Simulation summary

CdZn2STe2 [Imm2], (010) slab, 12.8 Å film by HSE06 -> computed bandgap energy 1.9 eV
RbAu2AsS4 [I222], (001) slab, 8.6 Å film by HISS -> computed bandgap energy 3.3 eV
SrAlSiH [P3m1] by r2SCAN -> computed bandgap energy 0.9 eV [experiment: optical gap = 0.63 eV (at an unstated temperature, by optical absorption)]
In2TaNbO8 [C2] by LDA -> computed bandgap energy 3.2 eV
MgZnCdS2Se [Cc] by LDA -> computed bandgap energy 1.7 eV
MgZnGa [P-6m2], (11-20) surface, 8.7 Å film by HSE06 -> computed bandgap energy 0.0 eV
HfTiNbN3 [P3m1], (11-20) slab, 9.3 Å film by r2SCAN -> computed bandgap energy 0.0 eV
Hf2NiZnN [P4/nmm] by HSE06 -> computed bandgap energy 0.0 eV
Mg3ZnC4N8 [C2] by M06-2X -> computed bandgap energy 7.2 eV
Zn3SSe2 [I-4m2] by HSE06 -> computed bandgap energy 2.6 eV
NaCl-type SnTe by HISS -> computed bandgap energy 0.3 eV [experiment: band gap = 0.18 eV (NaCl type, at L)]
AgCuIn2Bi2 [F222], (110) slab, 7.2 Å film by HSEsol -> computed bandgap energy 0.0 eV
LiAs [P21/c], (001) slab, 9.4 Å film by WC -> computed bandgap energy 0.8 eV
AgZnGaSe3 [P1] by HSE06 -> computed bandgap energy 1.1 eV
BaAlSiF [P4/nmm] by HISS -> computed bandgap energy 0.0 eV
Ge4TeSe3 [Pm-3m] by LDA -> computed bandgap energy 0.0 eV